Calculated properties

Crystal, Space group, experimental value, Method, Remark, Heat of formation [eV/atom]
AgGaTe2, I-42d, "formation enthalpy -119.6 kJ/mol (298 K, EMF)", PBE, -, -0.30
NaSr, Pm3̄m, -, r2SCAN, -, 0.02
KO₃Br, R3m, "formation enthalpy -86 kcal/mol, or -0.746 eV/atom (single crystal, 298 K)", PBE, doubtful: it includes the strain energy of another functional's geometry, -0.55
TiWHfC, P6̄m2, -, r2SCAN, -, -0.25
TiPt2, Cmmm, -, PBEsol, -, -0.89
WHfSi, P3m1, -, PET-MAD-S 1.6 (machine-learned potential), -, 0.05
VTaN₂, Imm2, -, SevenNet-0 (machine-learned potential), -, -0.98
AgCuIrRu, P4mm, -, PBE, -, 0.15
hafnon (HfSiO₄), -, "formation enthalpy -2050 kJ/mol (powder, 298 K, drop solution calorimetry)", PBE, -, -3.19
Al₂AgLa, P4/nmm, -, r2SCAN, doubtful: it includes the strain energy of another functional's geometry, -0.20
HfRh3, Pm-3m, -, PBEsol, -, -0.73
KYTe2, R-3m, -, LAK, -, -1.57